At the DFT-r2SCAN level, monoclinic ZnLi$_2$GeS$_4$ (space group No. 7) shows a shear modulus of 22 GPa and a Young's modulus of 57 GPa.
According to DFT-PBEsol, SrMgCdP2 (space group P21/c) has a computed band gap of 1.19 eV.
According to DFT-r2SCAN, monoclinic Si$_3$N$_4$ (space group No. 10) has a formation energy of -1.17 eV per atom. In experiments on Si3N4 (P63), the formation enthalpy is -828 kJ/mol (powder, 298.15 K, fluorine combustion calorimetry).
At the DD-RSH-CAM with spin-orbit coupling level, monoclinic WHfSe$_4$Cl$_2$ (space group No. 5) shows a computed excess of the least direct gap over the band gap by DD-RSH-CAM of 0.05 eV.
At the r2SCAN+rVV10 level, trigonal Ta$_{15}$Se$_{28}$ (space group No. 150) shows a volume of 22.2 Å³ per atom.
At the r2SCAN+U level, monoclinic WNbO$_5$ (space group No. 12) shows a volume of 13.8 Å³ per atom.
At the DFT-r2SCAN level, Na2CuZnAl3Si2 (space group Imm2) shows a Young's modulus of 88 GPa.
At the DFT-PBEsol level, rhombohedral TaZr$_2$KON$_3$ (space group No. 160) shows a volume of 12.6 Å³ per atom.